Computed values

Sr2ZnSn2OS6 [P-421m]; GGA-PBE; mean atomic volume: 25.6 Å3/atom
EuKS4Si [P2_1]; PBE0; mean atomic volume: 25.9 Å3/atom [experiment: volume 24.64 Å³/atom (170 K, diffraction)]